yavapaiite-type BaGe(PO4)2: calculated and measured properties

Volume
- experiment: 12.95 Å³/atom (293 K, diffraction)
- calculated, SCAN+rVV10: 12.78 Å³/atom
- calculated, r2SCAN0: 12.87 Å³/atom
- calculated, HSE06: 13.18 Å³/atom
- calculated, TM: 12.83 Å³/atom
- calculated, r2SCAN+rVV10: 12.8 Å³/atom
- calculated, PBE: 13.57 Å³/atom
- calculated, PBEsol: 12.99 Å³/atom
- calculated, CHGNet 0.3.0 (machine-learned potential): 13.63 Å³/atom
- calculated, MACE-MPA-0 (machine-learned potential): 13.75 Å³/atom
- calculated, r2SCAN: 13.04 Å³/atom
- calculated, LDA: 12.34 Å³/atom
- calculated, vdW-DF-cx: 12.75 Å³/atom
- calculated, SevenNet-0 (machine-learned potential): 13.65 Å³/atom
- calculated, HISS+SOC: 13 Å³/atom